TiSn2O6 in P-31m, in the ZrSn2O6 lattice / HSE06 / computed direct band gap: 3.791 eV
Sr4TiSnO8 in C2/m / RS-DDH / computed direct band gap: 5.783 eV
Pb3Sn2Se4Te in R3m / HSE03 / computed direct band gap: 0.312 eV
Ga2Sb2TeS3Se2 in P1 / GW (G0W0@r2SCAN) / computed direct band gap: 2.365 eV
SrSc2Se4 in Fd-3m / B1WC / computed direct band gap: 2.687 eV
BN (boron nitride) in Fmm2, +3% [100]/[010] shear strain / LDA / computed direct band gap: 4.419 eV; vs experiment: BN (hexagonal (layered), P63/mmc): smallest direct gap 6.42 eV (film, 300 K, photocurrent excitation spectroscopy)
GeS2 in I-42d, at 4 GPa / DD-r2SCANH / computed direct band gap: 3.786 eV
TlHfS2Cl in P21/m, under uniaxial strain of -1.5% in the [010] direction / HISS / computed direct band gap: 2.549 eV
AuCuAl2Te4 in I-42m / HSE06 / computed direct band gap: 1.266 eV / directionally averaged hole effective mass (harmonic mean): 0.247 m₀
HfTa2O7 in Pa-3 / HISS / computed direct band gap: 6.691 eV
K6O2Te in P-31m / DD-r2SCANH+SOC / computed direct band gap: 3.392 eV
La2S2Se in Immm / HSEsol / computed direct band gap: 3.007 eV